Ga6Si5 (R-3c) was studied in HSE06, where its elastic Debye temperature equals 446.3 K.
Within CAM-B3LYP, ilmenite-type ZnTiO3 (R-3) is found to have a volume of 10 Å³/atom.
Ba2AuAl2 (R-3m) was studied in r2SCAN, where its Drude plasma energy (mean over directions) equals 3.200 eV, its Drude plasma energy (in the basal plane) equals 3.605 eV, its Drude plasma energy (along c) equals 2.175 eV, its resistivity times mean free path, ρλ (mean over directions) equals 21.62 10⁻¹⁶ Ω m², its resistivity times mean free path, ρλ (in the basal plane) equals 17.56 10⁻¹⁶ Ω m² and its resistivity times mean free path, ρλ (along c) equals 40.23 10⁻¹⁶ Ω m².
Within r2SCAN, CsNS3 (R3m) (lattice fixed to that of FrNS3) is found to have a lowest optical phonon at the zone centre (negative if imaginary) of 60.63 cm⁻¹.
L12 Ni3Fe (Pm-3m) (-3% uniaxial strain along [110], other dimensions held) was studied in LDA, where its net moment equals 1.1 μB/atom. Experiment gives unstrained Fe0.25Ni0.75 (Pm-3m) a saturation moment per atom of 1.22 μB (single crystal, 300 K, atomically ordered, volume magnetization).
ordered NiSn1.25Ge0.75 (P-43m) (uniaxial [001] strain of +0.8%) was studied in PBEsol, where its lowest optical phonon at the zone centre (negative if imaginary) equals 56.55 cm⁻¹.
Within MACE-MPA-0 (machine-learned potential), Al2BAs3 (P3m1) is found to have a volume of 20 Å³/atom.
Within PBEsol, Sr2AuAs (R-3m) (remark: doubtful: the gap is so narrow that the bands may be inverted) is found to have a hole mass (harmonic mean over directions) of 0.364 m_e.
Within PBEsol, zinc-blende BeS (F-43m) is found to have a volume of 14 Å³/atom.
Within optB88-vdW+U, rhombohedral ZnIn2S4 (R3m) (+1.5% biaxial strain in the (0001) plane, other dimensions held) is found to have a theoretical band gap of 0.3 eV. Measurements on unstrained ZnIn2S4 (R3m) find a band gap of 2.86 eV (300 K, direct, allowed, optical).
Within HSE06, Cu2HgSnTe4 (I-42m) (+1.5% biaxial strain in the (001) plane) is found to have a volume of 31 Å³/atom.
silver indium diselenide (R-3m) (uniaxial [1-100] strain of -1.5%) was studied in HSEsol, where its volume equals 22 Å³/atom. In the lab, unstrained AgInSe2 (I-42d) shows a volume of 27.00 Å³/atom (diffraction).
α-Bi2SeO5 was studied in rVV10 (remark: without LO-TO splitting), where its top optical phonon equals 744 cm-1.
Within PBEsol, Na2SnGeCl6 (R3) is found to have an elastic constant C33 of 12.12 GPa, an elastic constant C44 of 5.39 GPa, a Poisson's ratio (Hill average) of 0.301, a longitudinal speed of sound in a polycrystal of 2.393 km/s, a transverse speed of sound in a polycrystal of 1.277 km/s and an elastic Debye temperature of 140.5 K.
Within LAK, AcSCl (F-43m) is found to have a theoretical band gap of 4.2 eV.
Within r2SCAN, Be2Zn4Se4STe (P1) is found to have an energy of formation of -0.8 eV/atom.